{"compound": "cubic Cs3P", "space_group": "Fm-3m", "system": "under 2 GPa pressure", "method": "LDA", "isotropic Poisson ratio (VRH)": 0.372}
{"compound": "Ti4TaW3C4", "space_group": "Cm", "method": "PBEsol", "formation energy per atom [eV atom⁻¹]": -0.48}
{"compound": "tetrataenite (NiFe)", "system": "uniaxial strain ε = +1.6% along [001]", "method": "EAM (force field)", "volume per atom [Å^3/atom]": 11.4, "experiment": "unstrained NiFe (P4/mmm): volume = 11.49 Å³/atom (diffraction)"}
{"compound": "trigonal ordered In0.5Ga0.25Al0.25N", "space_group": "P3m1", "method": "LAK", "volume per atom [Å^3/atom]": 13.6}
{"compound": "tetragonal Ni4MnAg3", "space_group": "I4/mmm", "method": "WC", "density of states within about 0.2 eV of the Fermi energy [states/eV per atom]": 0.988, "degree of spin polarisation around EF [%]": -54.80, "maximum atom-resolved spin moment [Bohr magnetons]": 3.610}
{"compound": "magnetite (Fe3O4)", "space_group": "Fd-3m", "system": "+2% uniaxial strain along [001]", "method": "SevenNet-l3i5 (machine-learned potential)", "volume per atom [Å^3/atom]": 11.2, "experiment": "unstrained Fe3O4 (Fd-3m): volume = 10.56 Å³/atom (diffraction)"}
{"compound": "orthorhombic In4Ga2As3Sb3", "space_group": "Amm2", "method": "PBEsol", "distance from Ga to its farthest first-shell neighbor [angstrom]": 2.924}
{"compound": "HfSnO4", "space_group": "F-43m", "method": "PBE", "remark": "without LO-TO splitting", "highest optical phonon frequency at Γ [cm⁻¹]": 940}
{"compound": "cubic ScFeS3", "space_group": "Pm-3m", "method": "PBEsol", "volumetric mass density [g/cm³]": 3.801, "mean NN distance [angstrom]": 2.390, "lattice parameter a [angstrom]": 4.415, "avg. NN distance at the Sc site (12 neighbors) [angstrom]": 3.122}
{"compound": "tetragonal Ba2AsTaO6", "space_group": "P4/mmm", "method": "MACE-MPA-0 (machine-learned potential)", "arithmetic mean of the Voigt and Reuss shear moduli [GPa]": 65.03, "Hill Young's modulus EH [GPa]": 164.6, "elastic constant C11 [GPa]": 236.8, "elastic constant C12 [GPa]": 74.30, "elastic constant C13 [GPa]": 76.71, "elastic constant C33 [GPa]": 148.1}
{"compound": "tetragonal Sc2AgCuCl8", "space_group": "P-4", "system": "under biaxial strain of +3% in the (110) plane", "method": "PBEsol", "volume per atom [Å^3/atom]": 28.4}
{"compound": "Sc3BN4", "space_group": "R-3m", "method": "PBE", "remark": "doubtful: the cell is unstable against strain in DFT", "elastic constant C11 [GPa]": 80.91, "elastic constant C12 [GPa]": 448.2, "elastic constant C13 [GPa]": 105.4, "elastic constant C33 [GPa]": 437.1, "elastic constant C44 [GPa]": -40.73}
{"compound": "tetragonal BaO2", "space_group": "I4/mmm", "method": "r2SCAN", "volume per atom [Å^3/atom]": 16.6, "experiment": "volume = 16.52 Å³/atom (diffraction)"}
{"compound": "tetragonal KTaO2S", "space_group": "P4/mmm", "system": "under 20 GPa pressure", "method": "HSE06", "calculated bandgap energy [eV]": 1.16}
{"compound": "alpha-quartz SiO2", "space_group": "P3_221", "system": "+2% equibiaxial strain in (0001), other strain components zero", "method": "PBE", "remark": "without LO-TO splitting", "highest optical phonon frequency at Γ [cm⁻¹]": 1145, "experiment": "unstrained SiO2 (P3221): highest zone-centre phonon = 1157 cm⁻¹ (1.5 K, infrared reflectivity fit)"}
{"compound": "tetragonal ZrSnSe4", "space_group": "P-4m2", "method": "AM05", "density of states within about 0.2 eV of the Fermi energy [states/eV per atom]": 0.200}
{"compound": "orthorhombic MnCoB", "space_group": "Fmmm", "method": "LDA", "remark": "doubtful: it includes the strain energy of another functional's geometry", "formation energy per atom [eV atom⁻¹]": -0.38}
{"compound": "trigonal ordered In0.5Ga0.5Se", "space_group": "P3m1", "system": "uniaxial strain ε = -3% along [11-20]", "method": "r²SCAN+rVV10", "calculated minimum direct band gap [eV]": 0.925}
{"compound": "trigonal MgZn2Te3", "space_group": "P3m1", "method": "PBEsol", "remark": "without LO-TO splitting", "highest optical phonon frequency at Γ [cm⁻¹]": 293}
{"compound": "BiNbC2", "space_group": "P63mc", "method": "HSE03", "calculated bandgap energy [eV]": 0.71}
{"compound": "orthorhombic ZrGe2SiS8", "space_group": "Imm2", "system": "under 4 GPa pressure", "method": "r2SCAN", "density of states within about 0.4 eV of the Fermi energy [states/eV per atom]": 0.196}
{"compound": "tetragonal TaAl", "space_group": "P4/mmm", "method": "TPSS", "remark": "doubtful: it includes the strain energy of another functional's geometry", "energy per atom referenced to the CuPt-type structure [meV atom⁻¹]": -156.2}
{"compound": "ScAl3O6", "space_group": "R32", "system": "R32 order with 38% unlike pairs", "method": "r2SCAN", "remark": "doubtful: it includes the strain energy of another functional's geometry", "total energy with respect to the R3-ordered phase [meV atom⁻¹]": 4.836}
{"compound": "tetragonal ordered PbZr0.5Ti0.5O3", "space_group": "P4mm", "method": "PBEsol", "formation energy per atom [eV atom⁻¹]": -2.49}